First-principles data

Compound & Space group & System & Theory & Remark & Result & experiment \\
\hline
ordered Ga$_{0.8}$Al$_{0.2}$As & No. 82 & - & PBEsol & - & electron band mass 0.03 m_e & - \\
zinc-blende GaSb & F-43m & +1.5% biaxial strain in the (001) plane & PW91 & without LO-TO splitting & highest phonon wavenumber at q = 0 (without LO–TO splitting) 209 cm^-1 & unstrained GaSb (zinc blende, F-43m): highest zone-centre phonon = 225.6 cm⁻¹ (Raman scattering) \\
GaIn$_{3}$Sc$_{4}$N$_{8}$ & No. 6 & - & mBJ & - & electron band mass 0.47 m_e & - \\
AgIn2 & I4/mmm & at 1.5 GPa & PBE & - & relative volume variation -2.905 % & - \\
Ta$_{2}$ScYO$_{8}$ & No. 3 & -0.75% biaxial strain parallel to (010) & PBEsol & - & computed smallest valence-to-conduction band gap at the same k-point 4.194 eV & - \\
AlIn$_{7}$P$_{2}$As$_{6}$ & No. 6 & at 6 GPa & PBE+D3 & - & computed smallest valence-to-conduction band gap at the same k-point 0.493 eV & - \\
InBNP & No. 187 & at 1 GPa & PBE+D3(BJ) & - & length of lattice vector a 3.413 angstrom; lattice parameter c 6.475 angstrom; density 4.338 g cm⁻³; mean nearest-neighbour distance 1.970 angstrom; avg. NN distance at the In site (3 neighbors) 1.970 angstrom & - \\
ordered Sn$_{0.5}$Ge$_{0.5}$N & No. 122 & at 9 GPa & LDA & doubtful: the gap is so narrow that the bands may be crossed or inverted & computed smallest valence-to-conduction band gap at the same k-point 0.612 eV & - \\